Simulation summary

Formula; Space group; System; Theory; Remark; Result; experiment
CuPt-ordered InGaSb2; R3m; (11-20) surface, 8.9 Å film; SevenNet-l3i5 (machine-learned potential); -; surface energy per unit area 0.30 J/m2; -
C2 Si1 W1; P3m1; neutral vacant carbon site (next to 1 Si and 3 W), 32-atom cell, from the pure elements; PET-MAD-S 1.6 (machine-learned potential); -; energy of formation 0.61 eV; -
spinel CdCr₂Se₄; -; -; LAK; -; net magnetic moment μ 0.86 Bohr magnetons per atom; saturation moment per atom = 0.8443 μB (single crystal, 4.5 K, dc saturation magnetization at 60 kOe)
Ga1 P1; -; neutral gallium-on-phosphorus antisite, 32-atom cell; DFT-PBE; -; "average outward displacement of the defect's nearest neighbors 0.070 Å; greatest distance moved by any host atom 0.070 Å"; -
O12 Si3 Ti2 Zr1; P1; -; DFT-PBEsol; -; "theoretical density 2.621 g cm⁻³; avg. NN distance rNN 1.682 Å; a-axis lattice constant 5.417 Å; unit cell dimension b 5.855 Å; lattice parameter c 9.267 Å; average distance d_avg from Ti to the 4 nearest atoms 1.805 Å"; -
1T-HfS₂; P3̄m1; -; rVV10; -; theoretical lowest direct band-gap energy E_dir 1.844 eV; -
Ge1 Si1 W1; Cm; neutral vacant tungsten site (next to 8 Ge and 2 Si), 36-atom cell; DFT-r2SCAN; -; electronic DOS in a window of about ±0.4 eV centered on the Fermi energy 0.167 states/eV per atom; -
Al5 As3 P2; Cm; (010)-oriented surface, 7.9 Å film; HSE03; -; theoretical Eg 1.73 eV; -
B2 CoFe; Pm3̄m; (110)-oriented surface, 9.9 Å film; DFT-PBEsol; -; net magnetic moment μ 2.22 Bohr magnetons per atom; -
Ge1 Hg4 Se8 Sn1; C2; -; DFT-PBEsol; -; "theoretical maximum gap around the Fermi energy 0.351 eV; theoretical energy gap between occupied and unoccupied states 0.351 eV"; -
Ni2GeSi; P21; (100) surface, 4.6 Å film; DFT (LDA); -; work function 4.74 eV; -
Ga4N3Cl3; Cm; sheet, 1 layer; PBE+D3(BJ); -; "avg. NN distance rNN 1.970 Å; geometric thickness (center to center of the outermost atoms) 5.652 Å; a-axis lattice constant 3.286 Å; unit cell dimension b 16.29 Å"; -
Nb1 Re1 Si4; C2/m; (100)-oriented surface, 4.0 Å film; PET-OMat-S (machine-learned potential); -; surface energy per unit area 2.00 J/m2; -
Mo2 N4 Ta1 W1; P2/m; neutral tungsten-on-molybdenum antisite (site 1 of 2), 32-atom cell, from the pure elements; PET-OMat-S (machine-learned potential); -; energy of formation 0.46 eV; -
B1 Se1 Ti1 W1; P6̄m2; -; DFT-PBEsol; -; electronic DOS in a window of about ±0.4 eV centered on the Fermi energy 0.433 states/eV per atom; -
Hf2 S1; P6₃/mmc; -; DFT-PBEsol; -; electronic DOS in a window of about ±0.4 eV centered on the Fermi energy 0.433 states/eV per atom; -
Bi1 Pb1; -; slab cut parallel to the (010) plane, about 13 Å thick (on the ordered crystal's own axes); DFT-PBEsol; -; electronic DOS in a window of about ±0.2 eV centered on the Fermi energy 0.500 states/eV per atom; -
Cd2 S2 Se1 Zn1; Cm; (010)-oriented surface, 8.0 Å film; Stillinger-Weber (force field); -; surface energy per unit area 0.92 J/m2; -
Si4 Ti3 Zr1; Pm; neutral zirconium-on-titanium antisite (site 2 of 3), 32-atom cell; DFT-PBE; -; electronic DOS in a window of about ±0.4 eV centered on the Fermi energy 0.398 states/eV per atom; -
Al1 Cu2 Ga1 O4; P3̄m1; neutral vacant gallium site, 32-atom cell; DFT-PBE; doubtful; "total magnetic moment per cell 0.020 μ_B; maximum atom-resolved spin moment 0.004 μ_B"; -
Mo1 Se1 Te1; C2/m; ultrathin sheet, 1 layer; DFT (LDA); -; enthalpy of formation -0.39 eV per atom; -
Al1 As3 Ga2; Cm; -; optB88-vdW; doubtful: it includes the strain energy of another functional's geometry; enthalpy of formation -0.42 eV per atom; -
Na2HgO2; I4/mmm; (110) surface, 4.9 Å film; vdW-DF-cx; -; electron affinity 2.42 eV; -
Mo1 S2 Se2 Ti1; P6̄m2; antimony at the titanium position, 1 in 4; PBE+D3(BJ); -; "a-axis lattice constant 3.338 Å; lattice parameter c 12.08 Å; ⟨dNN⟩ (dopant site, 6-fold coordination) 2.589 Å; relative variation of the volume per atom 3.128 %"; -